rhombohedral Cu2Mo2Nb3 (space group R3m, No. 160), under 4.5 GPa pressure by PET-OMAD-S (machine-learned potential) -> volume per atom 15.2 Å3/atom
trigonal Mg2PbSnSe2Te2 (space group P3m1, No. 156), (0001) plane strained biaxially by -1% by r2SCAN -> volume per atom 31.6 Å3/atom
ZnInSiN3 (space group Cc) by PBEsol -> m_h* (harmonic average over directions) 0.806 m₀
LaCo12B6 (space group R-3m) by SCAN+rVV10 -> N(E) within ~0.4 eV of E_F 0.649 states/eV per atom, degree of spin polarisation around E_F -30.86 %, largest local spin magnetic moment μ_spin 1.257 μB; vs measured: ordered moment = 0.84 μB (for Co, 2 K, 18h site, conical structure, neutron diffraction)
NbAu2 (space group P6/mmm) by MACE-MPA-0 (machine-learned potential) -> elastic modulus C44 39.87 GPa, Poisson's ratio (Voigt–Reuss–Hill average) 0.355, isotropic aggregate V_P 4.242 km s⁻¹, transverse acoustic velocity v_T in polycrystalline form 2.012 km s⁻¹, Debye temperature (elastic) 259.5 K
trigonal AlGaAs2 (space group P3m1, No. 156) by PBEsol -> m_e* 0.09 m₀
trigonal RuCs2F6 (space group P-3m1, No. 164) by r2SCAN -> formation energy from the elements -2.60 eV atom⁻¹
Zr2Pt2GaBi (space group I-42d), +2% biaxial strain in the (110) plane, other dimensions held by HSE06 -> average nearest-neighbor distance 2.703 angstrom, smallest first-neighbour distance of zirconium 2.666 angstrom, longest Zr–X distance (X = first-shell neighbor) 3.338 angstrom
triclinic VTi2Te4 (space group P-1, No. 2), (001) plane strained biaxially by +2.4% by PBEsol -> longest Ti–X distance (X = first-shell neighbor) 2.938 angstrom, strain perpendicular to the (001) plane -2.257 %
black orthorhombic PbCsI3 by HSE06 -> calculated min. direct gap 3.309 eV
trigonal Cd3Au4Sc2 (space group P-3m1, No. 164) by WC -> N(E) within ~0.2 eV of E_F 0.523 states/eV per atom
Sr2MgSe3 (space group P-3m1) by DD-PBE0 -> calculated band gap E_g 3.22 eV
monoclinic SnFeLaPbO6 (space group Pc, No. 7) by HSE06 (remark: not the ground state) -> Debye temperature (elastic) 432.7 K
orthorhombic NbTaCoSb3 (space group I212121, No. 24) by PET-OMat-S (machine-learned potential) -> lowest zone-centre optic mode frequency (negative when imaginary) 61.54 cm-1
tetragonal Ga3AsBi2 (space group P4/mmm, No. 123) by SCAN (remark: doubtful: it includes the strain energy of another functional's geometry) -> formation energy from the elements 0.24 eV atom⁻¹
trigonal Au2YbLiP2 (space group P-3m1, No. 164), same cell size and shape as LiYbCu2P2 by LDA (remark: doubtful: differences from other cells or methods may come from unequal k-meshes, smearings or other settings; 4f levels left out) -> calculated band gap E_g 0.00 eV
rhombohedral Sc4Sr3O9 (space group R3, No. 146) by rigid-ion Morse (force field) (remark: doubtful) -> lowest zone-centre optic mode frequency (negative when imaginary) 16.43 cm-1
cubic InNb15 (space group Pm-3m, No. 221) by PET-OMat-S (machine-learned potential) -> isotropic aggregate V_P 4.678 km s⁻¹, transverse acoustic velocity v_T in polycrystalline form 1.500 km s⁻¹, Debye temperature (elastic) 192.1 K
trigonal Al2SSe2 (space group P-3m1, No. 164) by HSE06 -> calculated band gap E_g 1.21 eV
A15 PtV3, -3% uniaxial strain parallel to [111] by r2SCAN -> volume per atom 13.6 Å3/atom; vs measured: unstrained PtV3 (Pm-3n): volume = 13.95 Å³/atom (diffraction)
FePt4Zn (space group P4/mmm), -3% biaxial strain in the (001) plane by PBEsol+DMFT -> maximum PM-phase persistent d-shell moment 2.569 μB, largest instantaneous d-shell moment m_inst 2.812 μB
triclinic C4H12Br6O4Ta2 (space group P-1, No. 2) by r2SCAN+D3(BJ) (remark: doubtful) -> m_h* (harmonic average over directions) 5.615 m₀
monoclinic C3H3BrN2O3 (space group P21/m, No. 11) by HSE06+D3(BJ) (remark: doubtful: it includes the strain energy of another functional's geometry) -> formation energy from the elements -0.10 eV atom⁻¹
cubic AlRhMnNb (space group F-43m, No. 216) by LDA -> formation energy from the elements -0.49 eV atom⁻¹